We ran PBEsol on Ba2CuAgGe6 (Amm2) and found that its formation energy is -0.42 eV/atom. We ran PBEsol on Mg2Hg2STe3 (Pmm2) and found that its calculated band gap is 0.36 eV. We ran PBEsol on Zn<sub>3</sub>VNb<sub>2</sub>Ti<sub>6</sub> (Cmmm) (+2.4% biaxial strain in the (001) plane, other dimensions held) and found that its density of states within about 0.4 eV of the Fermi level is 1.320 states/eV per atom, its energy relative to the unstrained cell is 15.45 meV/atom and its mean in-plane stress, positive in tension is 6.100 GPa. We ran optB86b-vdW on Ta<sub>2</sub>SrS<sub>4</sub>O<sub>2</sub> (C2) (remark: doubtful: the cell and its end members may not have kept one structure) and found that its energy of mixing from SrTa2O6 and SrTa2S6 in the P-31m structure is -9.222 meV/atom. When PtSnTiSe<sub>6</sub> (P312) (at 1.5 GPa) is calculated with r2SCAN+rVV10 (remark: doubtful: the gap is so narrow that the bands may be crossed or inverted), the calculated smallest direct gap is 0.338 eV. When PbSnCd<sub>2</sub>PAs<sub>3</sub> (P1) is calculated with LDA, the lowest optical phonon at the zone centre (negative if imaginary) is 43.91 cm⁻¹. We ran optPBE-vdW on SiSbTe₃ (R3̄) and found that its volume is 34.1 Å³/atom. When SnInNb<sub>6</sub> (Pm-3) (+2% uniaxial strain along [001]) is calculated with PBEsol, the volume is 18.3 Å³/atom. We ran MACE-MPA-0 (machine-learned potential) on L21 AlNi<sub>2</sub>Ta (remark: without LO-TO splitting) and found that its highest zone-center phonon frequency is 276 cm-1. When Mn<sub>3</sub>VNb<sub>2</sub> (P4/mmm) is calculated with PBEsol, the density of states within about 0.2 eV of the Fermi level is 0.370 states/eV per atom, the shear modulus (Hill average) is 99.87 GPa, the Young's modulus (Hill average) is 263.7 GPa, the elastic constant C11 is 467.3 GPa, the elastic constant C12 is 125.4 GPa and the elastic constant C13 is 137.5 GPa. When ScAgTe<sub>2</sub> (P-4m2) is calculated with B1WC, the calculated band gap is 2.22 eV. We ran RPA@r2SCAN on NbCsO<sub>3</sub> (R3m) and found that its formation energy is -2.51 eV/atom. When Ir<sub>2</sub>VTa (I-4m2) is calculated with HSE06, the bulk modulus is 307 GPa. We ran PET-OMat-S (machine-learned potential) on AlCdAgSe<sub>3</sub> (Cm) and found that its lowest optical phonon at the zone centre (negative if imaginary) is 33.32 cm⁻¹. We ran HSE06 on AlGa<sub>2</sub>P<sub>3</sub> (Pmm2) (remark: doubtful: it includes the strain energy of another functional's geometry) and found that its formation energy is -0.59 eV/atom. We ran HSE06 on Cu2ZnSiS4 (Pc) (-1.5% biaxial strain in the (001) plane) and found that its calculated smallest direct gap is 3.135 eV. As measured, unstrained Cu2ZnSiS4 (wurtz-stannite, Pmn21) has a smallest direct gap of 3.39 eV (single crystal, E perpendicular to c, extrapolated to 0 K, piezoreflectance). When Ga3In2N4Sb (Cm) is calculated with PBEsol, the formation energy is -0.06 eV/atom. We ran PBEsol on GaCuZr (P-6m2) and found that its bulk modulus is 135 GPa. We ran PBEsol on MgPb<sub>4</sub>TeSe<sub>4</sub> (I4/m) and found that its lowest optical phonon at the zone centre (negative if imaginary) is 39.44 cm⁻¹. When AuKS<sub>3</sub> (C2/c) is calculated with PBEsol (remark: without LO-TO splitting), the highest zone-center phonon frequency is 410 cm-1. We ran PBEsol on Sn<sub>3</sub>Rh<sub>4</sub>Nb<sub>4</sub>Sb (P-43m) (+1% biaxial strain in the (111) plane, other dimensions held) (remark: without LO-TO splitting) and found that its highest zone-center phonon frequency is 218 cm-1. When HP-SnPdLa (+3% uniaxial strain along [11-20]) is calculated with r2SCAN (remark: without LO-TO splitting), the highest zone-center phonon frequency is 166 cm-1. When SnY<sub>2</sub>MgN<sub>4</sub> (I-42m) is calculated with HSE12s, the calculated smallest direct gap is 3.060 eV, the hole mass (harmonic mean over directions) is 1.784 m_e, the shear modulus (Hill average) is 40.11 GPa, the Young's modulus (Hill average) is 108.5 GPa, the elastic constant C11 is 157.9 GPa and the elastic constant C12 is 104.8 GPa. When WNbCN (Pm) is calculated with r2SCAN, the formation energy is -0.68 eV/atom. When ordered MoSi<sub>0.5</sub>Ge<sub>1.5</sub> (C2) is calculated with PBEsol, the bulk modulus is 183 GPa. We ran LDA+SOC on MgSc2GeO6 (P-3m1) (-1.6% biaxial strain in the (0001) plane) and found that its lowest optical phonon at the zone centre (negative if imaginary) is 26.40 cm⁻¹. When Fe<sub>2</sub>Sb<sub>2</sub>O<sub>7</sub> (C2/m) (on the lattice of Fe2As2O7) is calculated with PBEsol+DMFT, the largest lasting moment of a d shell in the paramagnet is 3.807 μB and the largest instantaneous moment of a d shell is 3.835 μB. We ran HISS on ZnTi (P4/nmm) (remark: doubtful) and found that its density of states within about 0.2 eV of the Fermi level is 0.574 states/eV per atom and its mean Fermi velocity is 3.772 10⁵ m/s. When LuSb₂O₄Cl (P4/mmm) ((100) in-plane biaxial strain of +2.4%) is calculated with PBEsol, the volume is 15.4 Å³/atom. We ran PBEsol on NaK3S2 (P-4m2) and found that its elastic constant C13 is 13.32 GPa, its elastic constant C33 is 39.54 GPa, its elastic constant C44 is 5.99 GPa, its Poisson's ratio (Hill average) is 0.327, its longitudinal speed of sound in a polycrystal is 4.254 km/s and its transverse speed of sound in a polycrystal is 2.157 km/s. When AlSb (+0.75% biaxial strain in the (110) plane) is calculated with PBEsol (remark: without LO-TO splitting), the highest zone-center phonon frequency is 309 cm-1. Experimentally, unstrained AlSb (F-43m) has a highest zone-centre phonon of 319 cm⁻¹ (infrared reststrahlen reflectivity). We ran PBEsol on Rb2PdH6 (Fm-3m) and found that its static dielectric constant is 5.8.